r²SCAN predicts that ordered Ta0.5Nb0.5C (P6_3/mmc) has an E_hull (compound itself excluded from the hull) of 66 meV per atom and a N(EF) of 0.22 per eV per atom.
r2SCAN+D4 gives Bi2AlSe4Br (C2/m) a CBM effective mass of 0.33 m₀.
HSE gives fluorite-type MgF2 a calculated E_gap of 8.65 eV. In the lab, MgF2 (P42/mnm) shows an optical gap of 11.8 eV (single crystal).
r2SCAN+rVV10 predicts that NaBaBi (P-62m) has a CBM effective mass of 0.13 m₀.
r2SCAN+rVV10 gives LiCuS (Cmcm) a total magnetic moment per atom of 0.00 μ_B/atom.
r²SCAN predicts that Ti2Pd3AgIn2 (Pn-3m) has a width of the spectral range with hyperbolic behavior of 0.00 eV, a CIELAB chroma of 7, a CIELAB L* of 75, an a* (redness/greenness) of -7, a b* value of 3 and a minimum plasma frequency over polarization directions of 3.58 eV.
r2SCAN+rVV10 gives Ba2Ga2Se (R-3m) a ΔEf of -1.28 eV per atom.
r2SCAN+rVV10 predicts that TiAuGa (P6_3/mmc) has a density ρ of 10.74 g/cc, an E_hull (compound itself excluded from the hull) of 9 meV per atom, an energy of cohesion of 4.41 eV per atom and a N(EF) of 0.54 per eV per atom.
rev-vdW-DF2 predicts that NbO2(OCN) (P2_1/m) has an atomic volume of 15.2 Å³/atom.
r2SCAN+rVV10 predicts that BaGaSi (P6_3/mmc) has an atomic volume of 26.4 Å³/atom.
r²SCAN gives HfSn2 (P6222) (wavelength: 633, thickness: 10) a minimum plasma frequency over polarization directions of 4.40 eV, a R at 633 nm of 59 %, a −Re(ε)/Im(ε) at a wavelength of 633 nm of 0.01, a CIELAB L* of 80, an a* (redness/greenness) of 1 and a b* value of 0.00.
r2SCAN+D4 gives tetragonal AgI (P4/nmm) a calculated E_gap of 1.83 eV. As measured, AgI (P63mc) has a band gap of 2.8 eV.
HSE gives Tl4GeS4 (Cc) a calculated E_gap of 2.31 eV. Experimentally, Tl4GeS4 (phase not stated) has a band gap of 2.1 eV.
a calculation of masses (PBEsol's bands fitted to HSE06's, without spin-orbit coupling) predicts that BeGeN2 (Pmc2_1) (carriers: electrons) has a minimum vertical separation between the two lowest conduction bands near the CBM (HSE06) of 1.26 eV.
r2SCAN+rVV10 predicts that Li5Al7H4 (R-3m) has a density ρ of 1.96 g/cc, an energy of cohesion of 2.96 eV per atom and a N(EF) of 0.166 per eV per atom.
r²SCAN gives Ba3CaLa8Se16 (P-4) an electronic part of the relative permittivity (εel) of 7.51.
Boltzmann transport with scattering in proportion to the density of states (r2SCAN's bands fitted to HSE06's, with spin-orbit coupling) gives Y2SiCl2 (P-3m1) a S (undoped, T = 600 K, τ⁻¹ ∝ DOS) of -262 μV/K, an n-type Seebeck coefficient S (n = 10²⁰ cm⁻³, T = 600 K, scattering rate ∝ DOS) of -148 μV/K and a p-type Seebeck coefficient S (10²⁰ cm⁻³, 600 K, DOS-proportional scattering) of 208 μV/K.
DD-r2SCANH with spin-orbit coupling gives ZnInGaSe4 (I-4) a lowest direct band-to-band transition energy minus band gap in DD-r2SCANH of 0.00 eV.
r2SCAN+rVV10, averaged at 300 K predicts that CsTaS3 (P6_3mc) has an average effective mass of holes of 1.24 m₀.
r2SCAN+D4 gives GaOF (P4_12_12) a calculated direct band gap of 3.77 eV.
r2SCAN+rVV10 gives orthorhombic InS a total magnetic moment per atom of 0.00 μ_B/atom.
GGA-PBE predicts that BiCuTe2 (P3m1) has a calculated E_gap of 0.44 eV.
r²SCAN gives RhBO3 (R-3c) (temperature: 300) a r2SCAN-BTE phonon thermal conductivity at 300 K, maximised over all directions of 65.62 W/(m·K), a lowest principal lattice thermal conductivity at 300 K from the phonon Boltzmann equation with r2SCAN force constants of 58.19 W/(m·K), a κL anisotropy (max/min) at 300 K from the r²SCAN phonon BTE of 1.13, a κL (avg., isotopically pure, 300 K, r2SCAN-BTE) of 63.45 W/(m·K), a mean relative phonon linewidth at 300 K (BTE, r2SCAN) of 0.6 % and a coherence fraction κC/(κP + κC) at 300 K from r2SCAN BTE calculations of 1 %.
r2SCAN+rVV10 gives KCu3Te2 (C2/m) an atomic volume of 22.8 Å³/atom. Experimentally, it has a volume of 23.66 Å³/atom (diffraction).